First-principles data

Experimentally, Cl2NbS2 (C2/m) has a volume of 21.90 Å³/atom (diffraction). Cl2NbS2 (C2/m, #12) was studied in PBE+D3(BJ), where its mean atomic volume equals 21.1 Å³ per atom. Within PBE0@PBE, Sr2HfPbO6 (Fm-3m) (at 1.5 GPa) is found to have a theoretical min. direct gap of 5.131 eV. O4SiSn (P-3m1, #164) was studied in DFT (PBE), where its bulk modulus K equals 98 GPa. Within DFT (PBEsol), Ag3AsO3 (R3c) (-2% biaxial strain in the (0001) plane) is found to have a conduction-band effective mass of 1.00 mₑ. Within DFT (PBE), N6NbTa5 (Cm, #8) (-3% [010] uniaxial strain, lateral dimensions fixed) (remark: doubtful) is found to have a DOS within ~0.4 eV of E_F of 0.109 states/eV per atom. A sheet of Zr2Se3S (-3% biaxial strain in its plane) was studied in MACE-MPA-0 (machine-learned potential), where its energy relative to the unstrained structure equals 18.57 meV atom⁻¹ and its mean in-plane 2D stress (positive = tensile) equals -2.557 N/m. Pt3Al (Pm-3m) was studied in CHGNet 0.3.0 (machine-learned potential), where its lowest zone-centre optic mode frequency (negative when imaginary) equals 41.80 cm^-1. Within rVV10, BN (P63/mmc) (+3.6% biaxial strain in the (0001) plane, other dimensions held) is found to have a conduction-band effective mass of 0.54 mₑ. Within PW91, AuAgZn2 (Fm-3m) is found to have a DOS within ~0.2 eV of E_F of 0.244 states/eV per atom and an avg. Fermi velocity v_F of 14.11 10⁵ m/s. AlAsGaSb (P3m1, #156) was studied in PET-OMAD-S (machine-learned potential), where its bulk modulus K equals 55 GPa. Within DFT-LDA, ZrNbRu2Si2 (Pm) is found to have a theoretical energy gap of 0.00 eV. As4GaIn2Sb (I-4, #82) was studied in rev-vdW-DF2, where its DOS within ~0.2 eV of E_F equals 0.271 states/eV per atom. NaO3I (P213) was studied in PBE0@PBE, where its theoretical energy gap equals 5.83 eV. Pt3ZnO6 (Cmmm) was studied in DFT (PBEsol), where its mean atomic volume equals 11.2 Å³ per atom. InGa4As5 (I-4) was studied in GFN1-xTB (tight binding), where its bulk modulus K equals 60 GPa. Within DFT (PBEsol), N3Pb3V (Cmcm, #63) (at the lattice parameters of Ca3VN3) is found to have a DOS within ~0.4 eV of E_F of 0.350 states/eV per atom.